formula	space group	case	theory	result	measured
V3GaO8	P1, triclinic	-	DFT (LDA)	maximum spin magnetic moment on a single atom 0.988 μB	-
Ga7P2As4Sb	R3m	Pb substituting for Ga (site 3 of 7), 1 in 21	r2SCAN+rVV10	computed energy gap between occupied and unoccupied states 0.000 eV	-
clinopyroxene MgGeO3	C2/c, monoclinic	substitutional Pb on the Mg site (site 1 of 2), 8.33% Pb-doped	DFT-PBEsol	computed largest E_g near the Fermi energy 1.560 eV; computed energy gap between occupied and unoccupied states 1.560 eV	undoped MgGeO3 (Pbca): optical gap 5.68 eV (polycrystal, 295 K, diffuse reflectance)
SnS2	I-42d, tetragonal	-	GW (G0W0@PBEsol)	computed direct gap E_g,dir 3.172 eV	SnS2 (P-3m1): smallest direct gap 2.88 eV (optical measurement)